{"compound": "RbCaAs", "space_group": "P4/nmm", "method": "G0W0 with the Wannier-Mott model (from r2SCAN)", "energy of the lowest-lying direct excitonic state at the G₀W₀+BSE level [eV]": 2.55}
{"compound": "anti-K2NiF4-type Ca4P2O", "method": "r2SCANh", "E_f [eV atom⁻¹]": -1.92}
{"compound": "LiCr2F6", "space_group": "R3", "method": "PBE", "net spin moment [μ_B/atom]": 0.78}
{"compound": "Fe2Cr2O3F6", "space_group": "R-3c", "method": "r2SCAN+U", "E_f [eV atom⁻¹]": -2.44}
{"compound": "Cs2MgMnF6", "space_group": "R3m", "method": "HSE06", "decrease in HSE06 Eg on switching to the FM configuration [eV]": 0.64, "HSE06 band gap Eg for ferromagnetic ordering [eV]": 5.43}
{"compound": "PbPd2O6", "space_group": "R-3", "method": "r2SCAN+rVV10", "E_f [eV atom⁻¹]": -0.61}
{"compound": "Gd5Mg2Ag10Cd3", "space_group": "I4/mmm", "method": "r²SCAN", "density [g/cm^3]": 8.71, "formation energy ΔEcp relative to the most competing phases [meV per atom]": 14, "atomisation energy per atom [eV atom⁻¹]": 3.03, "N(EF) [per eV per atom]": 0.57}
{"compound": "Mn2O3", "space_group": "Imm2", "method": "r2SCAN+U", "largest atomic magnetic moment [μ_B]": 3.41, "spontaneous magnetization [T]": 1.71, "spin polarization ratio at the Fermi energy (absolute value) [%]": 100, "energy of the lowest non-ferromagnetic order relative to the ferromagnetic state [meV per magnetic atom]": 35, "experiment": "Mn2O3 (Pbca): ordered moment 3.3 μB (for Mn, 2 K, neutron powder diffraction)"}
{"compound": "CuAu7", "space_group": "Im-3m", "method": "r²SCAN", "E_f [eV atom⁻¹]": 0.04}
{"compound": "YAlB2O6", "space_group": "C2/c", "method": "r²SCAN", "net spin moment [μ_B/atom]": 0.00}
{"compound": "Ba2AuBi", "space_group": "Fm-3m", "system": "non-spin-polarized", "method": "r2SCAN+rVV10", "density [g/cm^3]": 7.97, "atomisation energy per atom [eV atom⁻¹]": 3.73}
{"compound": "NdZnSbO", "space_group": "P4/nmm", "method": "HSE06", "remark": "4f levels left out", "calculated minimum direct energy gap [eV]": 0.76}
{"compound": "ZrSiS", "space_group": "P4/nmm", "method": "r²SCAN", "average volume per atom [Å3/atom]": 17.1, "experiment": "volume 16.86 Å³/atom (diffraction)"}
{"compound": "LaAuAs2", "space_group": "P2_1/m", "method": "r²SCAN", "E_f [eV atom⁻¹]": -0.93}
{"compound": "Mn4Pt4B", "space_group": "P4/mmm", "method": "r²SCAN", "average volume per atom [Å3/atom]": 13.9}
{"compound": "NbVO4", "space_group": "P-42_1m", "method": "r2SCAN+rVV10", "average volume per atom [Å3/atom]": 10.9}